{"compound": "InAuSb2", "space_group": "P-4m2", "method": "LDA", "density of states within about 0.2 eV of the Fermi level [states/eV per atom]": 0.572, "mean Fermi velocity [10⁵ m/s]": 6.136, "elastic constant C11 [GPa]": 70.44, "elastic constant C12 [GPa]": 49.43, "elastic constant C13 [GPa]": 53.80, "elastic constant C33 [GPa]": 48.36}
{"compound": "TiSi2", "space_group": "Fm-3m", "method": "MS2", "density of states within about 0.2 eV of the Fermi level [states/eV per atom]": 0.767, "mean Fermi velocity [10⁵ m/s]": 4.833, "spin polarisation near the Fermi level [%]": 33.95, "largest spin moment on one atom [μB]": 0.415}
{"compound": "CuSn3O4 (copper tin oxide)", "space_group": "No. 99", "system": "(001)-plane biaxial strain: -0.8%", "method": "LDA", "density of states within about 0.2 eV of the Fermi level [states/eV per atom]": 0.212}
{"compound": "intermetallic FeCdIn8", "space_group": "No. 21", "method": "PBEsol", "density of states within about 0.2 eV of the Fermi level [states/eV per atom]": 0.569, "spin polarisation near the Fermi level [%]": -28.95, "largest spin moment on one atom [μB]": 1.751}
{"compound": "intermetallic PdFe", "space_group": "No. 221", "method": "PBE", "remark": "not the ground state", "density of states within about 0.2 eV of the Fermi level [states/eV per atom]": 1.435, "mean Fermi velocity [10⁵ m/s]": 2.785, "spin polarisation near the Fermi level [%]": -83.27, "elastic constant C11 [GPa]": 117.4, "elastic constant C12 [GPa]": 174.9, "elastic constant C44 [GPa]": 63.95}
{"compound": "SnGeSi", "space_group": "No. 44", "method": "PBEsol", "density of states within about 0.2 eV of the Fermi level [states/eV per atom]": 0.084}
{"compound": "Eu2SrPBi", "space_group": "No. 123", "system": "at the lattice parameters of Ba2SrPBi", "method": "WC", "remark": "doubtful", "density of states within about 0.2 eV of the Fermi level [states/eV per atom]": 0.608, "spin polarisation near the Fermi level [%]": 88.54}
{"compound": "Ge2SbGaTe5", "space_group": "No. 156", "method": "LDA", "density of states within about 0.2 eV of the Fermi level [states/eV per atom]": 0.300}
{"compound": "Sb3InO4Se2", "space_group": "No. 38", "method": "r2SCAN+D3(BJ)", "density of states within about 0.2 eV of the Fermi level [states/eV per atom]": 0.054}
{"compound": "intermetallic Ta2GaAl", "space_group": "No. 47", "system": "(001)-plane biaxial strain: -1.5%", "method": "PBE", "density of states within about 0.2 eV of the Fermi level [states/eV per atom]": 0.393, "mean Fermi velocity [10⁵ m/s]": 5.802}
{"compound": "TiVSi4 (titanium vanadium silicide)", "space_group": "No. 22", "method": "PW91", "density of states within about 0.2 eV of the Fermi level [states/eV per atom]": 0.340}
{"compound": "CuGe2SnO5", "space_group": "No. 156", "system": "+1.5% axial strain along [1-100] at fixed cross-section", "method": "rev-vdW-DF2", "density of states within about 0.2 eV of the Fermi level [states/eV per atom]": 0.269, "energy relative to the unstrained cell [meV/atom]": 1.559, "uniaxial stress, positive in tension [GPa]": 2.476}
{"compound": "ZrTiSi2 (zirconium titanium silicide)", "space_group": "No. 26", "method": "LDA", "density of states within about 0.2 eV of the Fermi level [states/eV per atom]": 0.311}
{"compound": "Nb2Mo2Se5S", "space_group": "Pm", "system": "+2.4% biaxial strain in the (001) plane, other dimensions held", "method": "PBE", "density of states within about 0.2 eV of the Fermi level [states/eV per atom]": 0.459, "energy relative to the unstrained cell [meV/atom]": 9.466, "mean in-plane stress, positive in tension [GPa]": 3.147}
{"compound": "fcc silver", "method": "SCC-DFTB (tight binding)", "density of states within about 0.2 eV of the Fermi level [states/eV per atom]": 0.338, "mean Fermi velocity [10⁵ m/s]": 11.65, "energy relative to the P63/mmc structure [meV/atom]": 2.65}
{"compound": "InVCSn", "space_group": "P3m1", "method": "revPBE", "density of states within about 0.2 eV of the Fermi level [states/eV per atom]": 0.767, "mean Fermi velocity [10⁵ m/s]": 2.959, "spin polarisation near the Fermi level [%]": 23.30, "largest spin moment on one atom [μB]": 1.193}
{"compound": "LaAu", "space_group": "Cmcm", "method": "PBE", "density of states within about 0.2 eV of the Fermi level [states/eV per atom]": 0.760, "mean Fermi velocity [10⁵ m/s]": 4.284}
{"compound": "antiperovskite La3AlC", "system": "(001)-plane biaxial strain: -1.5%", "method": "r2SCAN", "remark": "doubtful: the k-mesh, or the interpolation on it, may be too coarse", "density of states within about 0.2 eV of the Fermi level [states/eV per atom]": 0.634}
{"compound": "TiNbN2", "space_group": "P4/mmm", "system": "+1% uniaxial strain along [001]", "method": "LDA", "density of states within about 0.2 eV of the Fermi level [states/eV per atom]": 0.429, "mean Fermi velocity [10⁵ m/s]": 8.432, "energy relative to the unstrained cell [meV/atom]": 1.985, "uniaxial stress, positive in tension [GPa]": 6.905}
{"compound": "SnGe", "space_group": "Cm", "system": "+1% biaxial strain in the (001) plane", "method": "r2SCAN", "density of states within about 0.2 eV of the Fermi level [states/eV per atom]": 0.405}
{"compound": "intermetallic LiIrGa2", "space_group": "No. 225", "system": "(001)-plane biaxial strain: -1.5%", "method": "r2SCAN", "density of states within about 0.2 eV of the Fermi level [states/eV per atom]": 0.356, "mean Fermi velocity [10⁵ m/s]": 8.646, "energy relative to the unstrained cell [meV/atom]": 0.652, "mean in-plane stress, positive in tension [GPa]": -0.629}
{"compound": "HfTiGe2 (hafnium titanium germanide)", "space_group": "No. 11", "method": "PBEsol", "remark": "doubtful", "density of states within about 0.2 eV of the Fermi level [states/eV per atom]": 0.264}
{"compound": "Fe3Se4 (triiron tetraselenide)", "space_group": "No. 12", "lab value": "ordered moment 2.89 μB (monoclinic Cr3S4 type, powder, for Fe, 4.2 K, neutron diffraction)", "method": "PBE", "density of states within about 0.2 eV of the Fermi level [states/eV per atom]": 0.833, "spin polarisation near the Fermi level [%]": -24.30, "largest spin moment on one atom [μB]": 1.333}
{"compound": "intermetallic SrAg2Al2", "space_group": "No. 139", "system": "at the lattice parameters of SrAg2Sn2", "method": "PBEsol", "density of states within about 0.2 eV of the Fermi level [states/eV per atom]": 0.587}